First-principles data

| Crystal | Symmetry | System | experiment | Functional | Remark | Calculated smallest direct gap [eV] |
|---|---|---|---|---|---|---|
| Sc₂S₂Te(010) slab | Immm | slab thickness = 7.6 Å | - | HISS | - | 2.478 |
| SiGe | Fmmm | (100) surface, 13.7 Å film, hydrogen-capped | - | HSEsol | - | 1.407 |
| CaHOF(010) slab | Pmn2₁ | slab thickness = 11.1 Å | - | r²SCAN | - | 5.699 |
| HfSnO4 | P2/c | (010) surface, 11.5 Å film | - | GGA-PBEsol | - | 2.681 |
| MgZnSSe | P6₃mc | - | - | GGA-PBEsol | - | 1.909 |
| Pb₂O₃(112̄0) slab | R3̄ | slab thickness = 5.8 Å | - | HSE | - | 2.303 |
| CdZn₂S₂Se(112̄0) slab | R3m | slab thickness = 5.9 Å | - | DFT-LDA | - | 1.984 |
| K₂CdSnS₄(100) slab | I4̄ | slab thickness = 7.2 Å | - | HSE | - | 2.962 |
| wurtzite LiBr | - | - | LiBr (NaCl structure, Fm-3m): band gap 7.6 eV | r2SCAN+rVV10 | - | 5.617 |
| LiCl(101̄0) slab | P6₃/mmc | slab thickness = 12.3 Å | bulk LiCl (Fm-3m): band gap 9.4 eV | HSE | - | 6.964 |
| As₂O₃ | C2 | two-dimensional (2D) nanosheet, 4L | bulk As2O3 (monoclinic, P21/c): band gap 4.0 eV | HSE12s | - | 5.328 |
| orthorhombic CaPbO₃(001) slab | - | slab thickness = 11.3 Å | - | HSE | - | 1.685 |
| Ga3NAsSb | Imm2 | (100) surface, 11.2 Å film | - | HSE | doubtful: the gap is so narrow that the bands may be crossed or inverted | 0.207 |
| Ga₄AlP₄As(100) slab | I4̄m2 | slab thickness = 3.9 Å | - | HSE12 | - | 3.026 |
| Bi₄Sb₂Se₄Te₅ | Cm | - | - | r2SCAN+D3(BJ) | - | 0.521 |
| CdSnSb₂ | - | (110) thin film, thickness ≈ 14 Å | - | HSE | - | 0.986 |